Computed values

Hf₂VTiS₈ in P3̄m1, trigonal / LDA / largest spin moment on one atom 1.029 μB
SnAlCuSe₄ in I4̄, tetragonal / rVV10 / formation energy -0.49 eV per atom
TiCo3 in I4/mmm / TM / magnetic moment 0.81 μB per atom
GePb₈C₃ in P3m1, trigonal / r2SCAN / density of states within about 0.4 eV of the Fermi level 0.416 states/eV per atom
C₆H₁₆B₂Cl₄N₂ in P1̄, triclinic / HSE06+D3 / volume 10.0 Å³ per atom
ScMgNO in Pbcm, orthorhombic / mBJ (remark: doubtful) / hole mass (harmonic mean over directions) 0.564 m_e
ordered Ni₂Si₀.₅Ge₀.₅ in Pmn2₁, orthorhombic / PBEsol / formation energy -0.49 eV per atom
TaC in P6̄2m, hexagonal / SCAN / volume 12.0 Å³ per atom; vs experiment: TaC (Fm-3m): volume 11.04 Å³/atom (diffraction)
Co₃Ta in Pmmn, orthorhombic / HISS / density of states within about 0.2 eV of the Fermi level 0.341 states/eV per atom / spin polarisation near the Fermi level -18.35 % / largest spin moment on one atom 1.844 μB
Sn₂Rh in I4/mcm, tetragonal, under biaxial strain of -1% in the (110) plane / MACE-MPA-0 (machine-learned potential) / volume 19.9 Å³ per atom; vs experiment: unstrained Sn2Rh (I4/mcm): volume 19.37 Å³/atom (diffraction)
Ni7Pb in P-6m2 / PBEsol / volume 11.8 Å³ per atom
CuAuBr₆ in P3̄, trigonal / PET-OMAD-S (machine-learned potential) / transverse speed of sound in a polycrystal 1.091 km/s / elastic Debye temperature 123.1 K